Computed values

Mg2Ti4C3O3 (P-3m1) by r2SCAN → volume 10 Å³/atom
La2TiO4S (Imm2) by r2SCAN → volume 18 Å³/atom
Cs4UO5 (I4) by r2SCAN → volume 24 Å³/atom
CaPt5 (P6/mmm) by r2SCAN → volume 18 Å³/atom
NbBeC (P-6m2) by r2SCAN → volume 9 Å³/atom
TiPdAu2 (Pmmn) by r2SCAN → volume 16 Å³/atom
Ba2SrI6 (Immm) by r2SCAN+rVV10 → volume 45 Å³/atom
3R-MoTe2 (R3m) by r2SCAN+D4 → volume 26 Å³/atom [lab value: MoTe2 (P63/mmc): volume 24.96 Å³/atom (diffraction)]
rhombohedral cesium germanium tribromide (R3m) by r2SCAN → volume 37 Å³/atom
Sr2CaPN (Ima2) by r2SCAN → volume 24 Å³/atom
AuSbI4 (C2/m) by r2SCAN → volume 42 Å³/atom
AuTh2N2 (I4/mmm) by PBEsol → volume 20 Å³/atom
LiGeBO4 (P63) by r2SCAN+rVV10 → volume 13 Å³/atom [lab value: LiGeBO4 (Fmm2): volume 9.97 Å³/atom (diffraction)]
ZrBe2 (P6/mmm) by r2SCAN → volume 14 Å³/atom
RbCaH2F (P4/mmm) by r2SCAN+rVV10 → volume 18 Å³/atom
ZnCrO4 (zinc chromate) (Cmcm) by r2SCAN → volume 12 Å³/atom
MgZn2BN3 (P63mc) by r2SCAN+rVV10 → volume 12 Å³/atom
ordered Rb0.8K1.2TlCl3 (C2/m) by r2SCAN → volume 28 Å³/atom
NbSeBr (R3m) by HSE06+D3 → volume 21 Å³/atom
ScZrH3 (P4/nmm) by r2SCAN → volume 11 Å³/atom
NaYRuH6 (F-43m) by LDA → volume 9 Å³/atom
CaBiI (P21/m) by optB88-vdW → volume 33 Å³/atom
PdAgZn2 (Fm-3m) by r2SCAN → volume 15 Å³/atom
Y3Ag5 (P-62m) by LDA → volume 21 Å³/atom